crystal  space group  case  theory  remark  result  expt.
rhombohedral Mg3BeS3Se  #160  -  PBEsol  without LO-TO splitting  highest zone-center phonon 598 cm-1  -
BaMgHg2Al2  P-3m1  -  PBEsol  -  density of states within about 0.2 eV of the Fermi level 0.433 states/eV per atom; shear modulus (Hill average) 23.57 GPa; Young's modulus (Hill average) 61.32 GPa; elastic constant C11 105.7 GPa; elastic constant C12 43.47 GPa; elastic constant C13 25.41 GPa  -
rhombohedral AlGa5P2As4  #146  +2.4% [1-100] uniaxial strain  PBEsol  -  volume 22.1 Å³/atom  -
Ni2In-type CaH2  P63/mmc  started as P63/mmc  TPSS  -  volume 10.9 Å³/atom  CaH2 (Pnma): volume 11.98 Å³/atom (diffraction)
orthorhombic MoTaAs2  #44  -  LDA  -  formation energy -0.45 eV/atom  -
tetragonal AgPt3  #139  -  PBEsol  -  density of states within about 0.2 eV of the Fermi level 1.294 states/eV per atom; mean Fermi velocity 2.850 10⁵ m/s; Drude plasma energy (mean over directions) 5.277 eV; Drude plasma energy (in the basal plane) 5.562 eV; resistivity times mean free path, ρλ (mean over directions) 7.173 10⁻¹⁶ Ω m²; resistivity times mean free path, ρλ (in the basal plane) 6.569 10⁻¹⁶ Ω m²  -
tetragonal AgCuAu6Sc4  #107  -  vdW-DF3-opt2  -  volume 17.8 Å³/atom  -
cubic Ru3Ir  #221  -  r²SCAN+rVV10  -  formation energy 0.03 eV/atom  -
monoclinic Bi2CdTe2Se2  #5  cell parameters taken from CdIn2Te2Se2  HSE06  -  lowest optical phonon at the zone centre (negative if imaginary) -28.70 cm⁻¹  -
tetragonal ordered Mg0.4Cd0.4Zn0.2Se  #119  -  MVS  -  theoretical band gap 2.65 eV  -
hexagonal TlY2CsS4  #187  -  rVV10+SOC  without LO-TO splitting  highest zone-center phonon 299 cm-1  -
monoclinic Al4N3Sb  #6  -  HSE06  without LO-TO splitting  highest zone-center phonon 819 cm-1  -
cubic Ir7Fe  #225  external pressure of 15 GPa  HISS  not the ground state  theoretical band gap 0.00 eV  -
cubic AuCa2As  #225  -  PET-OMat-S (machine-learned potential)  -  formation energy -0.98 eV/atom  -
orthorhombic PbHf2SiO8  #35  -  LDA+U  -  volume 11.4 Å³/atom  -
cubic Al2Ba  #227  -  r²SCAN+rVV10  -  volume 25.4 Å³/atom  -